Q: What does r2SCAN meta-GGA give for the O$_{N}$ defect (site 3 of 3) in TaNbCN (space group P3m1) (1 in 12)?
A: The substitution energy E$_{sub}$ is -1.25 eV.

Q: What does vdW-DF3-opt1 give for a (101) slab of Nb$_{5}$VW$_{4}$ (space group P4/mmm) (9.4 Å film) (remark: doubtful: it includes the strain energy of another functional's geometry)?
A: The E$_{surf}$ is 3.41 J/m2.

Q: What does GGA-PBEsol give for a neutral Ca vacancy (4-fold site) in Ca3NbN3 (space group Cmcm) (28-atom cell, from the pure elements)?
A: The energy of formation is 4.17 eV.

Q: What does GGA-PBEsol give for GdInO$_{3}$ (space group P6$_{3}$cm)?
A: The largest single-site spin moment (m$_{max}$) is 6.869 μ_B.

Task: estimate the r2SCAN meta-GGA result for MgZr2Ir3 (space group P4/mmm).
Answer: unit-cell parameter a 3.321 Å and lattice constant c 9.259 Å

Q: What does r2SCAN meta-GGA give for Ag$_{2}$CuPSe$_{4}$ (space group C2)?
A: The cell volume per atom is 23.3 Å^3/atom.

Task: estimate the r2SCAN meta-GGA result for a neutral Sc vacancy in ScPdZn4 (space group F-43m) (24-atom cell).
Answer: average outward relaxation of the first-neighbor shell around the defect 0.001 Å and largest displacement magnitude among host-lattice atoms 0.125 Å

Q: What does GGA-PBEsol give for ordered LaGa$_{0.8}$Al$_{0.2}$ (space group P4/mmm)?
A: The mean density of states in a window of roughly ±0.4 eV centred on E$_{F}$ is 0.667 states/eV per atom.

Task: estimate the GGA-PBEsol result for the Mo$_{Cr}$ defect (next to 8 Au and 4 Cr) in Cr$_{3}$Au$_{5}$ (space group Cmmm) (1 in 12) (remark: not the ground state; doubtful).
Answer: mean density of states in a window of roughly ±0.4 eV centred on E$_{F}$ 0.790 states/eV per atom, DOS spin polarization near E$_{F}$ 35.40 %, total spin magnetic moment of the cell 40.85 μ_B and largest single-site spin moment (m$_{max}$) 3.597 μ_B

Task: estimate the DFT-LDA result for a (010) slab of KAsF$_{6}$ (space group C2/m) (11.5 Å film) (remark: doubtful: it includes the strain energy of another functional's geometry).
Answer: E$_{surf}$ 0.13 J/m2

Task: estimate the GGA-PBEsol result for TiSnS$_{3}$Se (space group Imm2).
Answer: cell volume per atom 22.2 Å^3/atom

Task: estimate the r2SCAN meta-GGA result for the Vac$_{Ba}^{0}$ defect in BaIrGa$_{2}$ (space group P6$_{3}$/mmc) (32-atom cell, from the pure elements).
Answer: energy of formation 2.54 eV

Task: estimate the HSE06 hybrid DFT result for a (11$\bar{2}$0) slab of CaAg$_{2}$S$_{2}$ (space group P$\bar{3}$m1) (8.3 Å film).
Answer: average distance from each atom to its closest neighbor 2.603 Å, slab thickness between the outermost nuclei 6.389 Å and min. internuclear distance 2.547 Å

Q: What does r2SCAN meta-GGA give for the Sn$_{i}^{0}$ defect in CdSnSe$_{2}$ (space group P$\bar{1}$) (24-atom cell, from the pure elements)?
A: The energy of formation is 2.54 eV.

Task: estimate the N12 result for MgTiPdIn (space group P4mm).
Answer: mean density of states in a window of roughly ±0.4 eV centred on E$_{F}$ 0.833 states/eV per atom

Q: What does MS0 give for Y$_{3}$Sc$_{2}$GaSe$_{6}$ (space group Cm)?
A: The mean density of states in a window of roughly ±0.4 eV centred on E$_{F}$ is 0.460 states/eV per atom.

Q: What does HSE06+D3 give for a sheet of Sb2AsSe2 (space group C2/m) (1 layer)?
A: The valence band maximum below the vacuum level is 4.58 eV.

Task: estimate the r2SCAN meta-GGA result for a (10$\bar{1}$0) slab of MgSc$_{2}$B$_{6}$ (space group P6/mmm) (14.0 Å film).
Answer: work function 3.77 eV

Task: estimate the rSCAN result for a (11$\bar{2}$0) slab of ordered KPbAs$_{0.5}$Sb$_{0.5}$ (space group P3m1) (8.8 Å film).
Answer: valence band maximum below the vacuum level 2.88 eV

Q: What does v2-sregTM give for a 2D sheet of TaPdNiTe$_{3}$?
A: The work function is 4.66 eV.

Task: estimate the GGA-PBEsol result for the La$_{Ba}$ defect (site 3 of 4) in Ba$_{7}$In$_{3}$O$_{2}$ (space group P2/m) (1 in 14).
Answer: mean density of states in a window of roughly ±0.4 eV centred on E$_{F}$ 0.562 states/eV per atom

Q: What does r²SCAN+D3(BJ) give for a (11$\bar{2}$0) slab of KMgSbCl$_{6}$ (space group P312) (6.7 Å film)?
A: The valence band maximum below the vacuum level is 7.52 eV.

Task: estimate the LDA (VWN) result for Au substituting for B (site 1 of 2) in BN (space group P-6m2) (12.5% Au).
Answer: calculated largest gap near E$_{F}$ 1.230 eV and calculated energy gap between occupied and unoccupied states 0.000 eV
As measured, undoped BN (P-6m2) has an optical gap of 6.04 eV (deep-UV cryogenic micro-photoluminescence of the exciton).

Q: What does optB88-vdW give for the In$_{V}$ defect (site 1 of 2) in V$_{4}$GaSiN$_{2}$ (space group P$\bar{6}$m2) (1 in 16) (remark: doubtful: it includes the strain energy of another functional's geometry)?
A: The substitution energy E$_{sub}$ is 4.43 eV.

Task: estimate the HSE06 hybrid DFT result for the Vac$_{O}^{0}$ defect in AgNCO (space group R$\bar{3}$) (24-atom cell, from the pure elements).
Answer: energy of formation 0.11 eV

Task: estimate the r²SCAN+rVV10 result for the Vac$_{Se}^{0}$ defect (site 4 of 4) in Sn$_{2}$PtS$_{2}$Se$_{4}$ (space group P3m1) (36-atom cell).
Answer: average outward relaxation of the first-neighbor shell around the defect -0.010 Å and largest displacement magnitude among host-lattice atoms 0.690 Å

Task: estimate the HSEsol result for a (110) film of Au2Al (about 8 Å thick, with Ga for the outermost Al) (remark: doubtful).
Answer: mean density of states in a window of roughly ±0.2 eV centred on E$_{F}$ 0.304 states/eV per atom

Q: What does PET-MAD-S 1.6 (machine-learned potential) give for ordered Cd$_{0.2}$Zn$_{0.8}$S$_{0.8}$Se$_{0.2}$ (space group I$\bar{4}$m2)?
A: The G$_{VRH}$ is 27.90 GPa, the E$_{VRH}$ is 73.69 GPa, the C$_{11}$ is 113.4 GPa, the C$_{12}$ is 33.22 GPa, the C$_{13}$ is 57.24 GPa and the C$_{33}$ is 94.59 GPa.

Q: What does HSE06 hybrid DFT give for the (001) surface of BaZnSn2 (space group Cmcm) (9.5 Å film)?
A: The mean density of states in a window of roughly ±0.2 eV centred on E$_{F}$ is 0.381 states/eV per atom.

Q: What does SCAN give for Ge2SbAsF10 (space group P1) (remark: doubtful: it includes the strain energy of another functional's geometry)?
A: The formation energy is -2.26 eV atom⁻¹.

Q: What does MACE-MPA-0 (machine-learned potential) give for the Mg$_{Ag}$ defect in ScAgZn$_{2}$ (space group F$\bar{4}$3m) (1 in 8)?
A: The substitution energy E$_{sub}$ is 0.42 eV.

Task: estimate the GGA-PBEsol result for Pb substituting for Mo (6-fold site) in Mo5Ge3 (space group C2/c) (1 in 20).
Answer: mean density of states in a window of roughly ±0.4 eV centred on E$_{F}$ 0.725 states/eV per atom